Computed values

When monoclinic Cs2Ga2BiAsO (space group Cm) is calculated with HSE06, the formation enthalpy is -0.78 eV atom⁻¹.

When Sr2IrH5 (space group I4mm) is calculated with r²SCAN (remark: doubtful), the me* is 0.95 m₀.

When monoclinic SrZrPb2O7 (space group C2) is calculated with r2SCAN50, the calculated band-gap energy is 4.85 eV.

When rhombohedral Ca2BiI (space group R-3m) is calculated with optB88-vdW, the formation enthalpy is -1.39 eV atom⁻¹.

When hexagonal Hf4GeC2P (space group P-6m2) is calculated with PET-OMAD-S (machine-learned potential), the wavenumber of the lowest-lying optical phonon at the Brillouin zone centre (negative if imaginary) is 71.98 cm⁻¹.

When monoclinic La4Ge2Br3Cl (space group Cm) is calculated with r²SCAN, the directional harmonic mean hole mass ⟨1/mh*⟩⁻¹ is 0.956 m₀.

When tetragonal CdZnOS (space group P4/nmm) is calculated with r²SCAN, the wavenumber of the lowest-lying optical phonon at the Brillouin zone centre (negative if imaginary) is -150.2 cm⁻¹.

When tetragonal Ti2Ru3Ga (space group P4/mmm) is calculated with MACE-MPA-0 (machine-learned potential), the bulk modulus is 221 GPa.

We ran PBEsol+D3(BJ) on trigonal CsLiSnBr6 (space group P312) and found that its V/N is 34.7 Å^3/atom.

We ran SG4 on Nb6Cu3Ag (space group Amm2) (-0.75% biaxial strain in the (010) plane) and found that its calculated band-gap energy is 0.00 eV.

When tetragonal Mn2C (space group I4/mcm) is calculated with LAK, the DOS near EF (about ±0.4 eV) is 0.496 states/eV per atom, the spin polarization near the Fermi level is 10.37 % and the largest single-site spin moment (m_max) is 2.928 Bohr magnetons.

When orthorhombic BaSrAg2PAs (space group Imm2) is calculated with r²SCAN, the D_calc is 5.901 g/cm³, the ⟨dNN⟩ is 2.848 Å, the cell parameter a is 4.521 Å, the unit-cell parameter b is 17.35 Å, the cell length c is 7.842 Å and the average distance from Sr to its 12 nearest neighbors is 3.386 Å.

We ran PET-OMat-S+D3(BJ) (machine-learned potential) on rhombohedral Na2LiAg3C6 (space group R32) and found that its G_VRH is 13.59 GPa, its polycrystalline Young's modulus (Hill) is 35.46 GPa, its Γ-point frequency of the computational cell's topmost phonon branch is 1976 cm⁻¹, its energy relative to the composition-weighted average of LiAgC2 and NaAgC2 in their P-6m2 forms is 3.182 meV per atom and its Hill-averaged Poisson ratio is 0.305.

When Lu2ZnC (space group P63/mmc) is calculated with r²SCAN, the V/N is 19.2 Å^3/atom.

When tetragonal SrZnPd2Ga (space group I-4m2) is calculated with rVV10, the V/N is 21.1 Å^3/atom.

We ran PBEsol+DMFT on cubic CuO (copper monoxide) (space group F-43m) (+2.4% uniaxial strain along [110]) and found that its largest persistent d-electron local moment in the paramagnet is 0.934 Bohr magnetons and its largest unscreened (instantaneous) d-shell local moment is 0.972 Bohr magnetons.

When chalcopyrite MgSiN2 (space group I-42d) (+4.5% uniaxial strain along [110], other dimensions held) is calculated with HSE06+BSE, the refractive index at 589 nm including excitonic effects is 2.163.

We ran r²SCAN on orthorhombic VHf2NbC4 (space group Cmmm) (on the lattice of VTa2NbC4) and found that its calculated band-gap energy is 0.00 eV.

When GaSb3As4 (space group P-3m1) is calculated with SevenNet-l3i5 (machine-learned potential), the wavenumber of the lowest-lying optical phonon at the Brillouin zone centre (negative if imaginary) is -97.95 cm⁻¹.

We ran SG4 on brownmillerite Sr2In2O5 (+0.8% uniaxial strain along [100]) and found that its calculated band-gap energy is 0.97 eV.

We ran PBEsol on orthorhombic Co2TaSi2 (space group Fmmm) and found that its DOS near EF (about ±0.4 eV) is 0.553 states/eV per atom and its Γ-point frequency of the computational cell's topmost phonon branch is 577.5 cm⁻¹.

We ran HSE06 on CuInSe2 (space group P3m1) (remark: doubtful: it includes the strain energy of another functional's geometry) and found that its formation enthalpy is -0.52 eV atom⁻¹. As measured, CuInSe2 (I-42d) has a formation enthalpy of -200 kJ/mol.

We ran HSE06 on orthorhombic ScGe2 (scandium digermanide) (space group Cmcm) (+1% biaxial strain in the (001) plane) (remark: without LO-TO splitting) and found that its highest phonon wavenumber at q = 0 (without LO–TO splitting) is 274 cm⁻¹.

We ran PBEsol on ZnSiAs2 (space group Pna21) (remark: doubtful) and found that its total (electronic + ionic) dielectric constant is 14.0.

We ran PBEsol on GeSi2C3 (space group P3m1) (remark: without LO-TO splitting) and found that its highest phonon wavenumber at q = 0 (without LO–TO splitting) is 903 cm⁻¹.

When trigonal Ti3Ta3C2N4 (space group P3m1) is calculated with MACE-MPA-0 (machine-learned potential), the formation enthalpy is -1.20 eV atom⁻¹.

When rhombohedral CaVO2 (space group R-3m) is calculated with HSE06 (remark: not the ground state), the V/N is 11.7 Å^3/atom.

When trigonal SrInAs (space group P3m1) is calculated with PBEsol, the formation enthalpy is -0.69 eV atom⁻¹.

We ran PBEsol on orthorhombic YMoO3 (space group Pnma) (+2.4% uniaxial strain along [001]) (remark: not the ground state) and found that its total magnetic moment per atom is 0.15 μB per atom.

We ran rev-vdW-DF2 on orthorhombic Pb5Se4Te (space group Immm) and found that its V/N is 31.7 Å^3/atom.

When cubic LiCu3TiTe4 (space group P-43m) is calculated with HSE06, the calculated minimum vertical band gap is 2.077 eV.

When orthorhombic lanthanum scandium oxide (space group Pnma) (+2.4% uniaxial strain along [010]) is calculated with evGW0@r2SCAN, the calculated band-gap energy is 7.04 eV. Measurements on unstrained LaScO3 (Pnma) find a band gap of 6.0 eV (onset of optical conductivity).